First-principles data

[PBE] cubic titanium iron hydride TiFeH6 (F-43m, #216): magnetic moment per atom = 0.0 μ_B/atom
[r²SCAN] cubic ytterbium thallium nitride Yb3TlN (Pm-3m, #221): maximum on-site magnetic moment = 0.40 μ_B, saturation magnetization = 0.00 T, modulus of the electron spin polarization P(EF) = 0.0 %, energy change from FM to the most stable non-FM ordering = -2 meV per magnetic atom
[an optimally tuned hybrid with spin-orbit coupling] rhombohedral mercury platinum fluoride HgPtF6 (R-3, #148): theoretical VBM–CBM gap = 5.5 eV
[r²SCAN] RbCu4Se3 (P4/mmm): K0 = 45 GPa
[r2SCAN+U] monoclinic lithium cobalt phosphate (Cc, #9): heat of formation = -2.3 eV per atom
[r2SCAN+D4] triclinic (P4N4Br8)(Br2)2 (P-1, #2): V/N = 28 Å3/atom
[r²SCAN] CsLuO2 (P3121): V/N = 23 Å3/atom
[PBE] Ruddlesden-Popper Ba3Zr2S7 (I4/mmm, #139): density ρ = 4.19 g/cm3, energy above the convex hull of competing phases = 10 meV per atom, atomisation energy per atom = 5.19 eV per atom
[HSE06] Cs2PdF4 (I4/mmm): theoretical VBM–CBM gap = 4.6 eV
[HSE06] tetragonal platinum(II) sulfide: theoretical VBM–CBM gap = 1.6 eV; vs lab value: band gap = 1.4 eV (powder, diffuse reflectance)
[PBE] Sc4SiTe2 (I4/mcm): magnetic moment per atom = 0.2 μ_B/atom
[r2SCAN+rVV10] Rb2AgInCl6 double perovskite (Fm-3m): theoretical VBM–CBM gap = 1.5 eV
[DD-RSH-CAM with spin-orbit coupling] trigonal bismuth magnesium aluminum selenide BiMg2AlSe5 (P3m1, #156): offset of the lowest direct gap above the band gap calculated with DD-RSH-CAM = 0.15 eV
[r2SCAN+rVV10] orthorhombic thallium lutetium magnesium sulfide TlLuMg3S5 (Pmm2, #25): density ρ = 5.01 g/cm3, energy above the convex hull of competing phases = 41 meV per atom, atomisation energy per atom = 4.43 eV per atom
[r²SCAN] cubic zirconium niobium fluoride ZrNbF6 (Fm-3m, #225): maximum on-site magnetic moment = 1.51 μ_B, saturation magnetization = 0.00 T, energy change from FM to the most stable non-FM ordering = -17 meV per magnetic atom
[r²SCAN] Li2CoFeO4 (I-4m2): V/N = 9 Å3/atom
[HSE06] LiTlO2 (I41/amd): theoretical VBM–CBM gap = 1.3 eV
[r²SCAN] tetragonal sodium iron sulfide NaFeS2 (P4_12_12, #92): V/N = 22 Å3/atom; vs lab value: NaFeS2 (I222): volume = 22.84 Å³/atom (diffraction)
[PBE] VOs3 (P63/mmc): V/N = 14 Å3/atom
[HSE06] orthorhombic Li4GeO3(O2) (Pmn2_1, #31): theoretical VBM–CBM gap = 3.1 eV
[PBE] CaPt (F-43m): V/N = 34 Å3/atom
[r²SCAN] BaYCo4P4 (P4/mmm): theoretical VBM–CBM gap = 0.0 eV
[r²SCAN] monoclinic cobalt iron vanadium oxide CoFeVO5 (C2/c, #15): V/N = 12 Å3/atom
[r²SCAN] trigonal MgB2C2 (P-3m1, #164): density ρ = 3.15 g/cm3, energy above the convex hull of competing phases = 209 meV per atom, atomisation energy per atom = 5.88 eV per atom